First-principles data

Within DFT-r2SCAN, Sr3TcO6 (P2_1/c, no. 14) is found to have a density of 5.20 g cm⁻³, a decomposition energy (negative if stable) of 24 meV per atom, a cohesive energy (E_coh) of 5.42 eV/atom and a DOS at E_F of 0.18 per eV per atom.
Rb2Pb2Se3 (C2/c, no. 15) was studied in DD-r2SCANH with spin-orbit coupling, where its calculated band gap equals 1.4 eV.
Within DFT-r2SCAN, NaSr2Ta3O9 (P-3m1) is found to have a shear elastic modulus of 102 GPa and a modulus of elasticity of 262 GPa.
Within DFT-r2SCAN, Al7RuW12O48 (P1) is found to have a ΔH_f of -2.5 eV/atom.
Within r2SCANh, Mg8Ga16Si8SbAs31 (Cm, no. 8) is found to have a ΔH_f of -0.4 eV/atom.
Ca3Pd2Ga9(123) surface (Immm, no. 71) was studied in r2SCAN+rVV10, where its electron work function equals 3.9 eV.
Within a learned potential, on slabs that it relaxed and DFT didn't, MnAu3(IO3)6 (P-1, no. 2) is found to have a Wulff-averaged surface energy from slabs optimized by a machine learning interatomic potential without DFT relaxation of 0.35 J m-2, a fractional contribution of the dominant facet family to the Wulff surface area, using MLFF-relaxed rather than DFT-relaxed slabs of 22 %, a flatness of the Wulff construction from slabs optimized with a machine-learned interatomic potential and not with DFT of 1.13, an elongation of the Wulff construction from slabs optimized with a machine learning interatomic potential but not with DFT of 1.16 and a Wulff shape sphericity (MLIP-relaxed slabs, no DFT relaxation) of 0.913.
Interstitial Al in hexagonal GeSb4Te7 (P-3m1) was studied in the study of a defect (r2SCAN+rVV10, against HSE06's band edges), where its defect formation energy (DFE) with E_F at the center of the band gap, under defect-favoring growth conditions equals 1.81 eV and its formation energy of the interstitial with the Fermi level at midgap, referenced to the pure element equals 0.71 eV.
cubic SrF2 (Fm-3m, no. 225) was studied in r2SCAN0, where its calculated band gap equals 10.2 eV.
GdAg2Au (Pmmn, no. 59) was studied in DFT-r2SCAN, where its shear elastic modulus equals 23 GPa and its modulus of elasticity equals 64 GPa.
Within DFT-r2SCAN, Rb4BiSc(IO3)10 (C2) is found to have a density of 4.98 g cm⁻³, a decomposition energy (negative if stable) of 18 meV per atom and a cohesive energy (E_coh) of 3.19 eV/atom.
MgAs4(210) surface (P4_12_12, no. 92) was studied in r2SCAN+rVV10, where its surface formation energy equals 0.8 J m-2.
Within r2SCAN+U, K3Mn2O8 (R-3m, no. 166) (remark: the magnetic order is undecided) is found to have a net magnetization of 0.1 μB per atom.
La3Cu4Ge4(112) surface (Immm, no. 71) was studied in DFT-r2SCAN, where its electron work function equals 3.5 eV.
Pd3Te8(10-11) surface (R-3, no. 148) was studied in r2SCAN+rVV10, where its surface formation energy equals 0.5 J m-2.
Within r2SCAN+rVV10, the (110) surface of Ba3PbBr4F4 (P4mm) (remark: a learned potential puts a cut that couldn't be used 0.26 J/m² lower; the crystal distorts in a learned potential) is found to have an electron affinity χ from a semilocal functional of 2.42 eV and a semilocal ionisation potential IP = E_vac − E_V of 6.74 eV.
Within DFT-r2SCAN, Tl3V5O14 (P31m, no. 157) is found to have a bulk modulus B of 44 GPa.
Experimentally, NaNb3O8 (Ibam) has a volume of 11.08 Å³/atom (diffraction). NaNb3O8 (Ibam, no. 72) was studied in DFT-r2SCAN, where its cell volume per atom equals 11 Å3/atom.
Within DFT-r2SCAN, Pd4GeSb (Pnma, no. 62) is found to have a calculated band gap of 0.0 eV.
Within DFT-r2SCAN, V3AlC2(10-12) surface (P6_3/mmc, no. 194) is found to have a surface formation energy of 2.5 J m-2.
Pd4Pt4Bi (I4/mmm, no. 139) was studied in DFT-r2SCAN, where its cell volume per atom equals 16 Å3/atom.
Within DFT-r2SCAN, SmMg2Pt(001) surface (Cmcm, no. 63) is found to have an electron work function of 3.2 eV.
Experiment gives Rh2MnSn (Fm-3m) a volume of 15.20 Å³/atom (diffraction). full-Heusler Rh2MnSn was studied in DFT-r2SCAN, where its cell volume per atom equals 15 Å3/atom.
Within DFT-r2SCAN, NiAl2(116) surface (I4/mmm, no. 139) (spin-paired calculation) is found to have an electron work function of 4.6 eV.
Within DFT-r2SCAN, Ni2Rh3(31-1) surface (C2/m, no. 12) is found to have an electron work function of 4.9 eV.
Within DFT-r2SCAN, BaMn2Ru4O11 (P6_3mc, no. 186) is found to have a bulk modulus B of 157 GPa.
Lu7Bi8ZrO32(100) surface (I222, no. 23) was studied in DFT-r2SCAN, where its surface formation energy equals 1.1 J m-2.
Rb2Ti6O13 (C2/m, no. 12) was studied in DFT-r2SCAN, where its bulk modulus B equals 130 GPa.
Te2SeO7 (Pmn2_1, no. 31) was studied in r2SCAN+rVV10, where its cell volume per atom equals 15 Å3/atom.
Y2AlGe(001) surface (Amm2, no. 38) was studied in RPBE, where its oxygen adsorption energy calculated with the RPBE functional equals -1.86 eV, its RPBE-calculated adsorption energy E_ads for CO equals -1.13 eV and its difference in adsorption energy (O minus CO) calculated with the RPBE functional equals -0.73 eV.
Experimentally, the (100) surface of Ga2O3 (C2/m) has an electron affinity of 4 eV (single crystal, (100) face, photoemission spectroscopy). The (100) surface of beta-Ga2O3 (C2/m) was studied in band alignment in G0W0 (on r2SCAN's bands), where its G0W0 ionization potential equals 8.75 eV and its E_vac − E_CBM (G0W0, most stable face) equals 3.82 eV.
Sc3MgO (Pm-3m, no. 221) was studied in r2SCAN+rVV10, where its ΔH_f equals -1.4 eV/atom.